formula & symmetry & system & functional & remark & result & lab value \\
\hline
NaSrAs & F-43m & (110) surface, 12.6 Å film & MACE-MPA-0 (machine-learned potential) & - & surface energy γ 0.51 J/m² & - \\
KRhTe$_{2}$ (potassium rhodium telluride) & P$\bar{3}$m1 & (10$\bar{1}$0) face, 10.6 Å film & TM & doubtful: the gap is so narrow that the bands may be crossed or inverted & computed band-gap energy 0.08 eV & - \\
Ti$_{2}$TaNbC$_{4}$ (titanium tantalum niobium carbide) & P4mm & (110) face, 6.6 Å film & GGA-PBEsol & - & N(E) within ~0.2 eV of E$_{F}$ 0.227 states/eV per atom & - \\
Fe$_{6}$Pt$_{5}$Ni intermetallic & Immm & - & r²SCAN & - & formation energy per atom -0.30 eV atom⁻¹ & - \\
BaAgAuS$_{2}$ (barium silver gold sulfide) & C2/m & Cu atom occupying an Au lattice site (CuAu), 1 in 6 & MS1 & doubtful: it includes the strain energy of another functional's geometry & substitutional energy -0.08 eV & - \\
gamma′-TaCo$_{3}$ (311) & - & 5.4 Å film & optB88-vdW & - & total magnetic moment per atom 0.58 μB/atom & - \\
Nb$_{5}$In intermetallic & P4/mmm & (101) face, 9.6 Å film & DFT-LDA & doubtful: it includes the strain energy of another functional's geometry & surface energy γ 2.41 J/m² & - \\
LaScAs$_{2}$Te$_{2}$ & Pmn2$_{1}$ & - & MACE-MPA-0 (machine-learned potential) & - & V/N 25.9 Å³ per atom & - \\
Ta2WB2 & P4/mbm & - & AM05 & - & computed band-gap energy 0.00 eV & - \\
Nb$_{2}$CoNi$_{3}$ intermetallic & P6$_{3}$/mmc & (10$\bar{1}$0) face, 12.3 Å film & HISS & doubtful: it includes the strain energy of another functional's geometry & surface energy γ 2.34 J/m² & - \\
Os$_{5}$Ru$_{4}$As$_{6}$ (osmium ruthenium arsenide) & R3 & - & DFT-LDA & - & computed band-gap energy 0.00 eV & - \\
HfZrTa2Si2 & I4mm & - & BEEF-vdW & - & formation energy per atom -0.67 eV atom⁻¹ & - \\
V$_{4}$Mo$_{5}$ intermetallic & C2/m & - & MACE-MPA-0 (machine-learned potential) & - & compression modulus 276 GPa & - \\
AcZnAsO (100) & P4/nmm & 8.3 Å film & GGA-PBEsol & - & ionization potential (IP) 3.70 eV & - \\
Co$_{2}$PdNi intermetallic & P$\bar{6}$m2 & - & GGA-PBEsol & - & compression modulus 223 GPa & - \\
Sc$_{2}$SbS (001) & Pnma & 13.1 Å film & GGA-PBEsol & - & WF 2.36 eV & - \\
Li$_{3}$Ca$_{2}$Sc$_{3}$ intermetallic & Amm2 & - & HSE12s & - & computed band-gap energy 0.00 eV & - \\
Sr2CuO2ClI & I4mm & (100) surface, 9.9 Å film & HSE & - & computed band-gap energy 0.00 eV & - \\
Ra$_{2}$MgMoO$_{6}$ (radium magnesium molybdenum oxide) & Fm$\bar{3}$m & neutral Ra vacancy (VRa), 30-atom cell & GGA-PBEsol & - & net spin magnetisation per cell 1.996 Bohr magnetons; maximum spin magnetic moment on a single atom 0.316 Bohr magnetons & - \\
alpha-cristobalite germanium(IV) oxide & P4$_{1}$2$_{1}$2 & - & DD-PBE0 & - & computed largest spacing between adjacent energy levels near the Fermi level 7.404 eV; computed gap between the highest occupied and lowest unoccupied levels 7.404 eV & GeO2 (amorphous): optical gap 5.6 eV (absorption edge, fused glass) \\
WMo intermetallic & P4/nmm & neutral W vacancy (VW) (site 1 of 2), 32-atom cell, W-rich & HSE & doubtful: it includes the strain energy of another functional's geometry & formation enthalpy 4.05 eV & - \\
RhZn$_{8}$ intermetallic & I4/mmm & (100) face, 8.2 Å film & GGA-PBEsol & - & surface energy γ 1.13 J/m² & - \\
ZnIr$_{2}$Sn$_{2}$ intermetallic & P$\bar{3}$m1 & (10$\bar{1}$0) face, 11.3 Å film & r²SCAN & - & average nearest-neighbor distance ⟨d$_{NN}$⟩ 2.625 Å; slab thickness d between the centres of the outermost atoms 10.17 Å; shortest interatomic distance 2.512 Å & - \\
Zr$_{2}$Ni$_{4}$ZnAl intermetallic & P$\bar{3}$m1 & (11$\bar{2}$0) face, 10.1 Å film & SevenNet-l3i5 (machine-learned potential) & - & surface energy γ 1.44 J/m² & - \\
Sb2S3 & P21/c & sheet, 4 layers & optPBE-vdW & - & computed band-gap energy 1.78 eV & bulk Sb2S3 (orthorhombic stibnite, Pnma): band gap 1.7 eV (single crystal, optical absorption) \\
RhNi4 & I4/mmm & - & HSE & doubtful: the run may have ended in a false, metastable or unconverged electronic or spin state & total magnetic moment per atom 0.92 μB/atom & - \\
alpha-uranium disilicide (100) & - & 3.8 Å film & HSEsol & - & computed band-gap energy 0.00 eV & - \\
MnB2GeO6 & R-3 & neutral O vacancy, 40-atom cell & r²SCAN & - & net spin magnetisation per cell 20 Bohr magnetons; maximum spin magnetic moment on a single atom 4.444 Bohr magnetons & - \\
PdNb$_{2}$S$_{3}$Se$_{3}$ & Cm & ultrathin sheet, 1 layer & rev-vdW-DF2 & - & N(E) within ~0.2 eV of E$_{F}$ 0.196 states/eV per atom & - \\
PtIn$_{5}$ intermetallic & I4/mcm & - & GGA-PBEsol & - & V/N 22.6 Å³ per atom & - \\
Ir$_{2}$ZnGa intermetallic & Fm$\bar{3}$m & In atom occupying a Ga lattice site (InGa), 1 in 8 & optB88-vdW & - & N(E) within ~0.4 eV of E$_{F}$ 0.307 states/eV per atom & - \\
Ba2AuO2Cl & R-3m & neutral Au vacancy, 42-atom cell & r²SCAN & - & computed largest spacing between adjacent energy levels near the Fermi level 2.728 eV; computed gap between the highest occupied and lowest unoccupied levels 0.000 eV & - \\